Computed values

Q: What does rev-vdW-DF2 give for Ti2Ni2Si (#71)?
A: The density of states N(E) averaged over approximately EF ± 0.2 eV is 1.014 states/eV per atom.

Q: What does BEEF-vdW give for CaAlLaAg (P4mm) (remark: doubtful)?
A: The density of states N(E) averaged over approximately EF ± 0.2 eV is 0.677 states/eV per atom and the mean magnitude of the group velocity on the Fermi surface is 2.628 10⁵ m/s.

Q: What does DFT-r2SCAN give for MnInAl2 (I4/mmm)?
A: The density of states N(E) averaged over approximately EF ± 0.2 eV is 0.449 states/eV per atom, the mean magnitude of the group velocity on the Fermi surface is 7.441 10⁵ m/s, the spin polarisation in the vicinity of the Fermi level is -16.17 % and the highest spin moment of any atom is 3.653 μ_B.

Q: What does DFT-r2SCAN give for MnPb2 (I4/mcm) (+1.5% shear strain between [110] and [001])?
A: The density of states N(E) averaged over approximately EF ± 0.2 eV is 0.518 states/eV per atom, the highest spin moment of any atom is 4.198 μ_B, the strain energy is 0.315 meV per atom and the tangential stress is 0.284 GPa.

Q: What does DFT-r2SCAN give for cubic tetranickel nitride ((001) plane strained biaxially by +2.4%, remaining dimensions unchanged) (remark: doubtful: the cells may be in different spin or electronic states, so their differences needn't come from the stated change)?
A: The density of states N(E) averaged over approximately EF ± 0.2 eV is 1.123 states/eV per atom, the spin polarisation in the vicinity of the Fermi level is -69.80 %, the highest spin moment of any atom is 1.055 μ_B, the strain energy is 3.935 meV per atom and the average in-plane stress (σxx + σyy)/2 (tensile > 0) is 8.912 GPa.

Task: estimate the DFT-HSE06 result for Si5C3 (R3m) (-1% uniaxial strain along [0001]).
Answer: density of states N(E) averaged over approximately EF ± 0.2 eV 0.135 states/eV per atom, strain energy 1.858 meV per atom and stress along the uniaxial loading direction (positive for tension) -4.718 GPa

Task: estimate the DFT-r2SCAN result for Tl2SbBi (#122).
Answer: density of states N(E) averaged over approximately EF ± 0.2 eV 0.150 states/eV per atom

Task: estimate the WC result for MgCuTe2 (Amm2).
Answer: density of states N(E) averaged over approximately EF ± 0.2 eV 0.403 states/eV per atom and mean magnitude of the group velocity on the Fermi surface 5.289 10⁵ m/s

Q: What does DFT-HSE06 give for LaRhGa6 (P4/mmm)?
A: The density of states N(E) averaged over approximately EF ± 0.2 eV is 0.277 states/eV per atom.

Task: estimate the DFT-HSE06 result for TiAl2Si (I4/mmm).
Answer: density of states N(E) averaged over approximately EF ± 0.2 eV 0.338 states/eV per atom, mean magnitude of the group velocity on the Fermi surface 4.645 10⁵ m/s, Voigt–Reuss–Hill shear modulus 96.11 GPa, Young's modulus (Voigt–Reuss–Hill average) 230.4 GPa, second-order elastic constant C11 245.1 GPa and second-order elastic constant C12 107.8 GPa

When unstrained NbCo2Al (Fm-3m) is measured, the ordered moment is 0.67 μB (for Co).
Task: estimate the DFT-PBEsol result for Heusler NbCo2Al ((001)-plane biaxial strain: +0.8%).
Answer: density of states N(E) averaged over approximately EF ± 0.2 eV 0.351 states/eV per atom, mean magnitude of the group velocity on the Fermi surface 3.076 10⁵ m/s, spin polarisation in the vicinity of the Fermi level 53.51 %, highest spin moment of any atom 1.018 μ_B, strain energy 1.593 meV per atom and average in-plane stress (σxx + σyy)/2 (tensile > 0) 2.456 GPa

Q: What does DFT-HSE06 give for Ti5V (#189)?
A: The density of states N(E) averaged over approximately EF ± 0.2 eV is 0.985 states/eV per atom.